Computed values

formula; space group; system; method; remark; result; lab value
ScAu4Zn; No. 2; -; r2SCAN; -; "mean density of states in a window of roughly ±0.4 eV centred on E_F 0.357 states/eV per atom; highest zone-center phonon frequency of the computed cell 242.1 cm⁻¹"; -
Ba2MgS3; No. 164; lattice parameters set to Sr2MgS3 values; HSE06; -; "mean NN distance 2.832 Å; avg. NN distance at the Ba site (6 neighbors) 3.006 Å"; -
YTiN2; No. 166; -; PBEsol; -; formation energy from the elements -1.79 eV/atom; -
Tl4SbPBi2; No. 82; -; r2SCAN; -; "mass density 7.901 g/cm³; mean NN distance 2.767 Å; a 6.651 Å; unit cell dimension c 13.19 Å; avg. NN distance at the Tl site (4 neighbors) 2.878 Å"; -
Ti4NbCo; No. 123; shear strain of +2.25% between the [001] and [100] directions; r2SCAN; -; lowest q = 0 optical phonon frequency ν_opt (minus sign if imaginary) 91.31 cm⁻¹; -
TiNi3Al2; No. 123; -; LDA; -; mean density of states in a window of roughly ±0.2 eV centred on E_F 0.823 states/eV per atom; -
CoAuBi3; No. 11; -; PBEsol+DMFT; -; "maximum long-time d-shell magnetic moment in the paramagnetic phase 0.259 μB; instantaneous d-shell moment (maximum over sites) 1.409 μB; m*/m_band 1.301"; -
GaAl2N3; No. 21; -; PET-OMAD-S (machine-learned potential); -; B_0 190 GPa; -
LiZrPdGa; No. 216; -; PBEsol; doubtful; "average ε_∞ 20.49; zero-frequency electronic refractive index (directional average) 4.527"; -
La2Ag6AlGa3; No. 187; lattice parameters set to Sr2Ag6AlGa3 values; r2SCAN; -; lowest q = 0 optical phonon frequency ν_opt (minus sign if imaginary) 47.95 cm⁻¹; -
TaPt2; No. 71; -; LDA; -; "mean density of states in a window of roughly ±0.2 eV centred on E_F 0.493 states/eV per atom; Fermi-surface average of v_F 6.430 10⁵ m/s"; -
indium monotelluride; No. 166; (0001) biaxial strain, ε = -1.6%; HSE06+D3(BJ); -; calculated E_g^dir 1.264 eV; unstrained InTe (I4/mcm): band gap = 0.22 eV (polycrystal, optical absorption)
Ta3S2; No. 139; lattice parameters set to V3S2 values; r²SCAN+D3(BJ); -; mean density of states in a window of roughly ±0.2 eV centred on E_F 0.469 states/eV per atom; -
LiNbTe2; P63/mmc; -; HSE06; -; calculated E_g^dir 1.295 eV; -
Al3P2As; No. 156; [1-100] axis strained uniaxially by +1.5%; r2SCAN; -; V/N 21.4 Å³ per atom; -
In4Sb3Bi; No. 215; (001) biaxial strain, ε = +4.5%; PBEsol; -; V/N 36.7 Å³ per atom; -